| compound | symmetry | system | theory | remark | result | measured |
|---|---|---|---|---|---|---|
| rhombohedral Al4C3 | R-3m, no. 166 | neutral C self-interstitial (C_i), 28-site supercell, μ_C at the C-rich limit | PET-OMat-S (machine-learned potential) | - | energy of formation 3.3 eV | - |
| Bi2InSbTe6 | Pm, no. 6 | atomically thin sheet, 2-layer-thick film | PBE+D3 | doubtful | IP 5.1 eV | - |
| IrRu | C2/m | - | DFT-PBEsol | - | mass per unit volume 17.78 g/cm^3; average nearest-neighbor distance ⟨d_NN⟩ 2.657 Å; lattice parameter a 9.797 Å; unit cell dimension b 2.708 Å; c lattice constant 4.697 Å; ∠(a, c) of the conventional cell 118.4 degrees | - |
| HfZrC2 | R-3m | - | r2SCAN+D3(BJ)+SOC | doubtful | DOS near E_F (about ±0.4 eV) 0.118 states/eV per atom | - |
| ordered Ga0.2Al0.8As (100) | Imm2, no. 44 | t_film = 4.1 Å | DFT-PBE | - | average nearest-neighbor distance ⟨d_NN⟩ 2.416 Å; z_max − z_min of the slab's atomic positions 2.511 Å; minimum nearest-neighbour distance 2.413 Å | - |
| Ir2Pt2GeSi3 | Pm | - | DFT (LDA) | - | DOS near E_F (about ±0.4 eV) 0.169 states/eV per atom | - |
| AlInO6Sc2 | R3, no. 146 | neutral In-on-Sc antisite (InSc) (site 1 of 2), vs. pure elements, 40 atoms/cell | MACE-MPA-0+D3(BJ) (machine-learned potential) | - | energy of formation 5.0 eV | - |
| Al3GaNAs3 | Cm | - | DFT-PBE | - | harmonic mean of the directional hole effective masses 0.223 m_0; mixing energy relative to Ga4NAs3 and Al4NAs3 in the I-42m structure -1.797 meV per atom | - |
| S2W | P63/mmc, no. 194 | atomically thin sheet, 2-layer-thick film | DFT-HSE06 | - | calculated band gap E_g 2.0 eV | S2W (monolayer, P63/mmc): band gap = 2.41 eV (monolayer, 20 K, reflectance contrast spectroscopy) |
| Al2CaGa2O7 | P-1, no. 2 | - | DFT-PBE | - | ΔE_f -2.6 eV/atom | - |
| Zr2Fe | I4/mcm | (101) surface, 4.2 Å film | DFT-r2SCAN | - | average nearest-neighbor distance ⟨d_NN⟩ 2.437 Å; z_max − z_min of the slab's atomic positions 2.631 Å; minimum nearest-neighbour distance 2.380 Å | - |
| CdHgIr2O6 | Amm2, no. 38 | - | DFT-r2SCAN | doubtful: it includes the strain energy of another functional's geometry | mixing energy relative to CdIrO3 and HgIrO3 in the Cmcm structure 3.947 meV per atom | - |
| MoTi | Pm-3m | neutral Mo vacancy, 32-atom cell, Mo-rich | DFT-PBEsol | - | energy of formation 2.0 eV | - |
| Al2GaN3 | Cm, no. 8 | neutral interstitial O (O_i), vs. pure elements, 36 atoms/cell | SevenNet-l3i5+D3(BJ) (machine-learned potential) | - | energy of formation 1.5 eV | - |
| EuB6 | Pm-3m | neutral B interstitial, 28-atom cell | r2SCAN+D4 | - | M_tot per cell 27.39 μ_B; highest spin moment of any atom 6.635 μ_B | - |
| ordered Hf0.5Ti0.5O2 | Pmn21, no. 31 | Sc-on-Ti substitution (ScTi), 1/4 substitution | DFT-r2SCAN | - | calculated max. energy gap near E_F 3.817 eV; calculated ε(lowest unoccupied) − ε(highest occupied) 0.000 eV | Hf0.5Ti0.5O2 (orthorhombic, Pbcn): optical gap = 3.42 eV (film, annealed, indirect allowed transition, XPS Hf:Ti 0.38:0.62, optical absorption) |